DFT results

With PBEsol, we obtain for CdZn3O4 (Pmmm, #47) a formation energy of -1.23 eV per atom. With r2SCAN, we obtain for Al2Cu2ZrY (P-6m2, #187) (remark: without LO-TO splitting) a highest zone-center phonon frequency of 324 cm⁻¹. With AM05, we obtain for TlK2NaBr4 (Cmmm, #65) (remark: doubtful) a mean electron effective mass of 0.75 electron masses. With WC, we obtain for Hg2MgO3 (Immm, #71) (remark: doubtful: it relaxed to a cell whose proportions differ from the given one's by over 8%) a volume of 12.7 Å³ per atom. With r2SCAN, we obtain for CaCuIn2 (Cmcm) (at 2 GPa) (remark: without LO-TO splitting) a highest zone-center phonon frequency of 197 cm⁻¹. Calculations on GaCo (R-3m, #166) with PBEsol yield a volume of 11.4 Å³ per atom. Experiment gives GaCo (Pm-3m) a volume of 11.98 Å³/atom (diffraction). With r²SCAN+rVV10, we obtain for Ti3VC2Ga2 (P3m1) a computed band gap of 0.00 eV. With r2SCAN, we obtain for hexagonal hafnium diboride a lowest optical phonon at the zone centre (negative if imaginary) of 445.9 cm⁻¹. With HSE12s, we obtain for ZrHf3C2N2 (P4mm, #99) (on the lattice of Hf3TiC2N2) a computed band gap of 0.00 eV. With PBEsol+SOC, we obtain for Au2Nb (P6/mmm, #191) a density of states within about 0.2 eV of the Fermi level of 0.322 states/eV per atom and a mean Fermi velocity of 6.037 10⁵ m/s. With r2SCAN, we obtain for YScO2 (R-3m, #166) a lowest optical phonon at the zone centre (negative if imaginary) of 97.59 cm⁻¹. With MACE-MPA-0+D3(BJ) (machine-learned potential), we obtain for AlGaIn3As2Sb3 (Cm, #8) a formation energy of -0.12 eV per atom. With HSE06, we obtain for AgPdCa2P2 (P-6m2, #187) a computed band gap of 0.00 eV. With r2SCAN, we obtain for alpha-PbO2-type silicon(IV) oxide a highest zone-centre vibration of the computed cell of 933.0 cm⁻¹. Calculations on ZnCu4Er (F-43m, #216) with HISS yield a volume of 14.8 Å³ per atom. Calculations on SnCdTe2 (P3m1) with r²SCAN+rVV10 (remark: without LO-TO splitting) yield a highest zone-center phonon frequency of 171 cm⁻¹. With HSE06, we obtain for Sr6SSe3Te2 (C2/m, #12) a computed band gap of 2.68 eV. With WC, we obtain for HgCu2Br2I2 (P1, #1) a mean electron effective mass of 0.20 electron masses. With r²SCAN+SOC, we obtain for Ag2Sr4N (I4/mmm, #139) a density of states within about 0.2 eV of the Fermi level of 0.475 states/eV per atom. Calculations on AlGa2PSb2 (P3m1, #156) (-2% biaxial strain in the (10-10) plane) with r2SCAN yield a volume of 25.4 Å³ per atom. With HSE06, we obtain for Sr2HFCl2 (P-4m2, #115) a lowest optical phonon at the zone centre (negative if imaginary) of 102.1 cm⁻¹. With MS-PBEl, we obtain for GaIn4N5 (Immm, #71) a computed band gap of 0.00 eV. Experimentally, Ga0.2In0.8N (alloy, P63mc) has a band gap of 0.98 eV (film, 10 K, photoluminescence). Calculations on Rb2SeCl4IBr (I4mm, #107) (+2.4% biaxial strain in the (110) plane) with PET-OMat-S (machine-learned potential) yield an energy relative to the unstrained cell of 1.584 meV/atom and a mean in-plane stress, positive in tension of 0.287 GPa. With LDA, we obtain for Te4Sb3AsI4 (Cm, #8) (remark: doubtful: it includes the strain energy of another functional's geometry) an energy of mixing from TeAsI and TeSbI in the P21/m structure of 6.404 meV/atom. Calculations on In2Sc2YN5 (R-3m, #166) (-1.5% biaxial strain in the (0001) plane) with PBEsol yield a computed smallest direct gap of 1.635 eV. With MACE-MPA-0 (machine-learned potential), we obtain for Mg3Sn3Zn2O8 (P4mm) a formation energy of -1.76 eV per atom. With PBEsol, we obtain for Li2BeSi (F-43m) a mean electron effective mass of 0.43 electron masses. With r2SCAN, we obtain for ZnBeMg2S4 (R3m, #160) a computed smallest direct gap of 3.447 eV. Calculations on MgCaO2 (R-3m) (-2.4% biaxial strain in the (0001) plane) with r2SCAN yield an energy relative to the unstrained cell of 13.02 meV/atom and a mean in-plane stress, positive in tension of -7.856 GPa. Calculations on Sr2Ca2Sb2S (I4/mmm) with LDA yield a lowest optical phonon at the zone centre (negative if imaginary) of 49.01 cm⁻¹. Calculations on Ba2GaTaO6 (Fm-3m) with r²SCAN+D3(BJ)-ATM yield a mean electron effective mass of 1.22 electron masses. Calculations on RbAlSiO4 (I-4) with revTPSS yield a volume of 16.7 Å³ per atom.